First-principles data

* CsRb2ScP2O8 (P-3m1): SevenNet-l3i5 (machine-learned potential) modulus of rigidity (Hill average) 29.18 GPa, Young's modulus E in the Hill approximation 74.96 GPa, elastic constant C11 137.5 GPa, elastic constant C12 44.07 GPa, elastic constant C13 36.34 GPa, elastic constant C33 59.70 GPa
* L12 Ag3Mg: PBEsol mean atomic volume 17 A^3/atom [experiment: volume 17.34 Å³/atom (diffraction)]
* Cs3Au2I (Immm), uniaxial strain ε = -1% along [001]: r²SCAN (remark: without LO-TO splitting) highest optical phonon frequency at Γ 84 1/cm
* Cd2PbS2Se (P1): PBEsol formation energy from the elements -0.5 eV/atom
* BaFe2PAs (I4mm): PET-OMat-S (machine-learned potential) modulus of rigidity (Hill average) 44.82 GPa, Young's modulus E in the Hill approximation 112.7 GPa, elastic constant C11 141.1 GPa, elastic constant C12 43.98 GPa, elastic constant C13 48.85 GPa, elastic constant C33 129.3 GPa
* NiSnO3 (R-3): optPBE-vdW formation energy from the elements -1.4 eV/atom
* Nb3C2As (P63/mmc): PBEsol mean atomic volume 13 A^3/atom
* CaLi (Pm-3m): r²SCAN (remark: without LO-TO splitting) highest optical phonon frequency at Γ 264 1/cm
* Si2Se3S (C2): PBEsol average high-frequency dielectric constant 6.491, lattice thermal conductivity at room temperature, averaged over x, y and z 5.125 W/(m·K), average lattice thermal conductivity of the isotopically pure crystal at room temperature 5.303 W/(m·K), n_avg (long-wavelength limit, mean over directions) 2.548
* B4AsP3 (P-43m): GFN1-xTB (tight binding) bulk modulus 159 GPa
* xenotime-type lutetium(III) phosphate, at p = 6 GPa: HSE06 calculated Eg 8.3 eV [experiment: LuPO4 (I41/amd) at ambient pressure: band gap 8.27 eV (approximate value)]
* KPdS6Br (P312): PBEsol+DMFT calculated Eg 0.0 eV
* MnZn2CoSe4 (P-42m), uniaxial strain ε = +1.5% along [001]: r²SCAN largest local magnetic moment (spin contribution) 4.292 μB, elastic strain energy 0.755 meV per atom, uniaxial stress σ (positive in tension) 0.698 GPa
* NbWSeTe3 (P3m1): HSE06 calculated Eg 0.0 eV
* YAgGa2Al (F222): HSE12 density of states N(E) averaged over approximately EF ± 0.4 eV 0.173 states/eV per atom
* In3GaPSb3 (Pm): HSE06 mean atomic volume 31 A^3/atom
* Lu3HfPd4 (Cm), +1.6% uniaxial strain along [001], other dimensions held: vdW-DF-cx density of states N(E) averaged over approximately EF ± 0.2 eV 0.585 states/eV per atom
* Cr6PdPtN2 (Fm-3m): HSE12s calculated Eg 0.0 eV
* Pd5Pt (P4/mmm): WC density of states N(E) averaged over approximately EF ± 0.2 eV 2.071 states/eV per atom
* SiGe7 (P-4m2): HSE12 lowest optical-branch frequency at the BZ center (negative for an imaginary mode) 77.23 1/cm
* Ti2GeO (R-3m): HSE06 calculated Eg 0.0 eV
* ScInPbCl6 (P312), in the unit cell of ScInPbBr6: PET-OMat-S (machine-learned potential) lowest optical-branch frequency at the BZ center (negative for an imaginary mode) -30.29 1/cm
* PtCu2Al3 (Cmmm): MACE-MPA-0 (machine-learned potential) (remark: without LO-TO splitting) highest optical phonon frequency at Γ 314 1/cm
* BaSrSn2Te4 (P2/m): HSE06 calculated Eg 1.7 eV
* indium orthovanadate-V, under biaxial strain of -1.5% in the (100) plane: HSE06 calculated minimum direct band gap 3.139 eV
* Ac2SeSCl2 (P-4m2): r²SCAN D_calc 5.786 g/cm^3, mean nearest-neighbour (NN) spacing 3.086 Å, mean interatomic distance between sulfur and its 4 nearest neighbouring atoms 3.068 Å, mean interatomic distance between selenium and its 4 nearest neighbouring atoms 3.121 Å
* Ca2LaTaO6 (R-3), under biaxial strain of +0.8% in the (0001) plane: vdW-DF-cx calculated Eg 3.7 eV
* Cu2GeS2Se (Imm2), under biaxial strain of -0.5% in the (001) plane: MACE-MPA-0 (machine-learned potential) elastic strain energy 0.231 meV per atom, average in-plane stress (tensile positive) -0.374 GPa
* FeRh3Al2 (P4/mmm), uniaxially strained by +3% along [100], zero transverse strain: HSE06 density of states N(E) averaged over approximately EF ± 0.2 eV 0.205 states/eV per atom, spin polarization P close to the Fermi level -16.82 %, largest local magnetic moment (spin contribution) 3.686 μB, elastic strain energy 7.730 meV per atom, uniaxial stress σ (positive in tension) 8.489 GPa
* Cr3Si-type Mo3Sn: HSE12 mean atomic volume 16 A^3/atom
* MoRu2Ag (P4/mmm): PBEsol mean atomic volume 15 A^3/atom
* MgZnO2 (R-3m), -0.8% uniaxial strain along [0001]: LDA elastic strain energy 0.541 meV per atom, uniaxial stress σ (positive in tension) -2.345 GPa